First-principles data

Ru<sub>7</sub>Sc<sub>4</sub>Ge<sub>6</sub> (Im-3m, no. 229) by HSE06, intrinsic part, bands filled at 300 K → HSE06 SHC 491 ħ/e S/cm, HSE06 spin Hall conductivity with spin polarization parallel to the spin current 0 ħ/e S/cm
Na2Cu5Ge4O14 (P-1) by r2SCAN+U → net magnetic moment μ 0.00 μB per atom
cadmium hydroxide chloride (Cd(OH)Cl) (P-3m1, no. 164) by r2SCAN+D4 → mean atomic volume 15.3 A^3/atom [expt.: Cd(OH)Cl (P63mc): volume 14.87 Å³/atom (diffraction)]
Zn<sub>7</sub>Sr<sub>2</sub> (R-3m, no. 166) by DFT-r2SCAN → shear modulus 28 GPa, Young's modulus E 72 GPa
(111) CoMgY<sub>4</sub> surface (F-43m, no. 216) by DFT-r2SCAN → specific surface energy 0.98 J/m²
LiCrVO4 (Imma) by r2SCAN+U (remark: the magnetic order is undecided) → net magnetic moment μ 0.00 μB per atom
Sr3Hf2O7 (Cmcm) by DFT-r2SCAN → net magnetic moment μ 0.00 μB per atom
Y<sub>2</sub>Te (I4/mmm, no. 139) by DFT-PBEsol → net magnetic moment μ 0.00 μB per atom
Zn<sub>2</sub>PN<sub>3</sub> (Cmc2<sub>1</sub>, no. 36) by DD-RSH-CAM with spin-orbit coupling → theoretical E<sub>gap</sub> 4.80 eV [expt.: optical gap 3.7 eV (at an unstated temperature, by diffuse reflectance spectroscopy, on a powder)]
In4S3 (Pnnm) by DFT-HSE06 → theoretical E<sub>gap</sub> 1.03 eV
nitrosyl bromide (NOBr) (P2<sub>1</sub>/c, no. 14) by rev-vdW-DF2 → ρ 2.98 g/cc, signed distance to the hull of all other phases (positive above) 169 meV atom⁻¹
manganese(II) carbodiimide (MnCN<sub>2</sub>) (R-3m, no. 166) by DFT-r2SCAN → wavenumber of the lowest optical phonon at the Γ point 209 1/cm
TaNb4C4 (C2/m), (001) surface by r2SCAN+rVV10 → vacuum work function 3.45 eV
BiSn<sub>2</sub>Ga (R3m, no. 160) by DFT-r2SCAN → current spin polarisation (positive for majority spin) 0.00 %, smallest principal plasma frequency 0.83 eV, intraband plasma frequency maximised over crystal directions 1.09 eV, ρλ figure of merit 255.5 10⁻¹⁶ Ω m², resistivity–mean free path product along the most favorable axis 221.7 10⁻¹⁶ Ω m², ρλ along the worst axis 367.4 10⁻¹⁶ Ω m²
Ga<sub>2</sub>SiO<sub>4</sub>F<sub>2</sub> (Pnma, no. 62) by DFT-HSE06 → net magnetic moment μ 0.00 μB per atom
ThLaN<sub>2</sub> (R-3m, no. 166) by DFT-r2SCAN → width of the transparency window above the lowest plasmon 0.51 eV, width of the hyperbolic energy window 0.00 eV, chroma in the L*a*b* color space 30, L* value 34, colour coordinate a* 19, CIE b* -24
NaNdO2 (I41/amd) by a model fitted to full electron-phonon transport (PBEsol, on bands fitted to HSE06's) → maximum n-type power factor (direction-averaged, from a model fitted to full matrix elements) 2.6 μW/(cm K²)
layered lithium cobalt dioxide (R-3m, no. 166) by DFT-HSE06 → theoretical E<sub>gap</sub> 4.25 eV
La2MgTiO6 (P21/c) by DFT-r2SCAN → bulk elastic modulus 158 GPa
chalcopyrite silver aluminum ditelluride by PBEsol, with the gap widened to HSE06's → electronic part of the relative permittivity after widening the bandgap to that of HSE06 7.5, static permittivity ε<sub>s</sub> (HSE06-corrected band gap) 9.5
RuScCa<sub>2</sub>O<sub>6</sub> (P2<sub>1</sub>/c, no. 14) by DFT-r2SCAN → mean atomic volume 11.8 A^3/atom
MoCa<sub>3</sub>O<sub>6</sub> (P2<sub>1</sub>/c, no. 14) by DFT-HSE06 → theoretical direct band gap 4.12 eV, ρ 4.06 g/cc, signed distance to the hull of all other phases (positive above) 21 meV atom⁻¹
CdCu<sub>2</sub>SiTe<sub>2</sub>Se<sub>2</sub> (Fmm2, no. 42) by DFT-HSE06 → theoretical E<sub>gap</sub> 1.16 eV
(112) CdCuAgSiTe<sub>4</sub> surface (I-4, no. 82) by r2SCAN+rVV10 → specific surface energy 0.55 J/m²